Calculated properties

| Formula | Symmetry | Case | Method | Remark | Result | observed |
|---|---|---|---|---|---|---|
| ordered Rb₀.₅Li₀.₅NbO₃ | R32 | - | HSE06@PBE | - | calculated band gap 3.54 eV | - |
| ordered PbBr₀.₅I₁.₅ | P3m1 | - | SevenNet-l3i5+D3(BJ) (machine-learned potential) | - | volume 40.4 Å³/atom | - |
| strontium titanium niobium sulfide Sr₂TiNbS₆ | P4/mmm | - | SevenNet-0 (machine-learned potential) | - | formation energy -1.39 eV/atom | - |
| HgCr2S4 | Fd-3m | - | r2SCAN meta-GGA | - | largest spin moment on one atom 3.067 μB | ordered moment = 2.7 μB (for Cr, 1.5 K, neutron powder diffraction) |
| Hg2SeTe | P3m1 | +2% uniaxial strain along [11-20] | SevenNet-0 (machine-learned potential) | - | volume 34.1 Å³/atom | - |
| NiIr | Fd-3m | - | DFT-LDA | - | spin polarisation near the Fermi level -21.59 %; largest spin moment on one atom 0.660 μB | - |
| SnHf₃C₂Ge₂ | Pmm2 | - | DFT (PBE) | doubtful: it includes the strain energy of another functional's geometry | formation energy 0.10 eV/atom | - |
| ordered CdSe₀.₈Te₀.₂ | C2/m | at a pressure of 0.5 GPa | LAK | - | calculated band gap 0.00 eV | CdSe0.8Te0.2 (alloy, P63mc): band gap = 1.56 eV (film, optical absorption) |
| barium zirconium titanium oxide Ba₃ZrTi₂O₉ | P4/mmm | biaxially strained by -1.2% in the (001) plane | DFT (PBEsol) | - | strain normal to the (001) plane 0.752 % | - |
| ordered Na₀.₅Li₀.₅GaTe₂ | P4̄2₁m | - | DFT (PBEsol) | - | energy relative to the I-4 order 105.8 meV/atom | - |
| Ga₃P₂As | Imm2 | +1.2% uniaxial strain parallel to [001] | HSE06@PBE | - | calculated smallest direct gap 1.771 eV | - |
| InB₂N₃ | P6̄m2 | - | r2SCAN+D3(BJ) | - | volume 11.6 Å³/atom | - |
| WTe2 | Pmn21 | - | PBE+D3(BJ) | - | volume 24.8 Å³/atom | - |
| Rb₂Na₂OBr₂ | I4/mmm | - | DFT-LDA | doubtful: it includes the strain energy of another functional's geometry | formation energy -1.54 eV/atom | - |
| Mo₃S₄Se₂ | - | 2D sheet, strained -1% along both in-plane axes | DFT-LDA | - | mean distance to the nearest neighbour 2.397 Å; height between the outermost atoms 3.292 Å; shortest distance from Se to its first shell of neighbours 2.491 Å; longest distance from Se to its first shell of neighbours 2.496 Å | - |
| molybdenum sulfide selenide | C2/m | biaxially strained by -1% in the (100) plane | PBE+D3(BJ) | doubtful | mean electron effective mass 0.52 m_e | - |
| MnTe | P63/mmc | - | HSE06 hybrid DFT | - | largest spin moment on one atom 3.909 μB | MnTe (NiAs type, P63/mmc): ordered moment = 5 μB (for Mn) |
| TiSn₂S₃Se₃ | P3m1 | biaxially strained by +0.8% in the (0001) plane | PBE+D3(BJ) | - | calculated smallest direct gap 0.374 eV | - |
| lead titanium manganese oxide Pb₂TiMnO₆ | Fm3̄m | - | DFT (PBEsol) | not the ground state | density 8.844 g/cm³; mean distance to the nearest neighbour 2.071 Å; lattice constant a 7.723 Å; mean distance from the Pb site to its 12 nearest neighbours 2.731 Å | - |
| MoGeSi | I4mm | - | DFT (PBE) | - | bulk modulus 181 GPa | - |
| niobium tungsten oxide NbWO₅ | I4mm | - | r2SCAN meta-GGA | - | density 4.604 g/cm³; mean distance to the nearest neighbour 1.874 Å; lattice constant a 5.249 Å; lattice constant c 9.340 Å; mean distance from the Nb site to its 5 nearest neighbours 1.934 Å | - |
| beta-Y2Si2O7 | C2/m | +1.12% shear strain between [010] and [100] | DFT (PBE) | - | mean electron effective mass 0.52 m_e | - |
| strontium hafnium tin oxide Sr₃Hf₂SnO₉ | P3̄m1 | - | DFT (PBEsol) | doubtful | hole mass (harmonic mean over directions) 1.162 m_e | - |
| ordered Sn₀.₃Ge₀.₄Si₀.₃ | Cm | - | DFT (PBEsol) | - | volume 25.0 Å³/atom | - |